DFT results

crystal & space group & system & theory & remark & E$_{vac}$ − E$_{VBM}$ [eV] & measured \\
\hline
hexagonal In$_2$SeS & P6$_3$mc & atomically thin sheet, 3 layers & DFT-LDA & doubtful & 6.30 & - \\
InGaAlAs3 & Cm & (010) surface, 8.2 Å film & revPBE & - & 4.93 & - \\
monoclinic HfO$_2$ (010) & - & 10.3 Å film & DFT (PBEsol) & - & 3.63 & - \\
Cd2SeTe & P3m1 & (11-20) surface, 4.4 Å film & DFT (PBE) & - & 5.64 & - \\
monoclinic MoW$_2$S$_5$Se & Cm & atomically thin sheet, 2 layers & DFT-LDA & doubtful & 5.66 & - \\
tetragonal CaSrPBr (110) & P4/mmm & 9.2 Å film & DFT (PBE) & - & 2.82 & - \\
1T-HfSe$_2$ & - & atomically thin sheet, 2 layers & HSE06@PBE & - & 5.88 & - \\
TiO2 & Pnma & (010) surface, 3.8 Å film & DFT (PBEsol) & - & 7.84 & TiO2 (phase not stated): ionisation energy = 7.3 eV \\
monoclinic AlIn$_3$Sc$_2$N$_6$ (010) & C2/m & 9.6 Å film & DFT (PBEsol) & - & 4.01 & - \\
trigonal Zn$_2$STe (11-20) & P3m1 & 6.1 Å film & DFT-LDA & - & 5.72 & - \\
rhombohedral InS & R3m & atomically thin sheet, 2 layers & revPBE+D3(BJ) & - & 6.15 & - \\
rhombohedral AlLaO$_3$ (11-20) & R-3c & 8.1 Å film & DFT (PBE) & - & 6.08 & - \\
monoclinic Tl$_3$AsSe$_2$S (010) & Cm & 14.4 Å film & DFT (PBE) & - & 4.57 & - \\
tetragonal InAgSe$_2$ (110) & - & 4.4 Å film & DFT (PBE) & - & 5.85 & - \\
orthorhombic Ge$_3$Si (010) & Imm2 & 6.5 Å film, hydrogen-capped & r2SCAN meta-GGA & - & 4.64 & - \\
ilmenite-type ZnGeO$_3$ (11-20) & R-3 & 10.1 Å film & DFT (PBE) & - & 7.29 & - \\
orthorhombic SnTiS$_4$ (110) & Imma & 12.5 Å film & DFT-LDA & - & 6.19 & - \\
orthorhombic Nb$_2$O$_5$ (010) & Pmmn & 6.4 Å film & r2SCAN+D3(BJ) & - & 6.08 & Nb2O5 (phase not stated): ionisation energy = 7.79 eV \\
hexagonal ZrSSe & P6$_3$mc & atomically thin sheet, 1 layer & PBE+D3(BJ) & doubtful & 6.48 & - \\
orthorhombic GeSiO$_4$ (100) & Pmn2$_1$ & 7.0 Å film & DFT-LDA & - & 7.19 & - \\
alpha-GeSe & Pnma & atomically thin sheet, 1 layer & r2SCAN meta-GGA & - & 4.58 & GeSe (orthorhombic (GeS-type, Pnma)): ionisation energy = 5.47 eV (photoemission) \\
trigonal ScInN$_2$ (11-20) & P3m1 & 3.5 Å film & DFT (PBEsol) & - & 4.54 & - \\
brucite MgH$_2$O$_2$ & - & atomically thin sheet, 3 layers & PBE+D3(BJ) & - & 4.46 & - \\
delafossite InAgO$_2$ (11-20) & R-3m & 4.9 Å film & optB88-vdW & - & 5.29 & - \\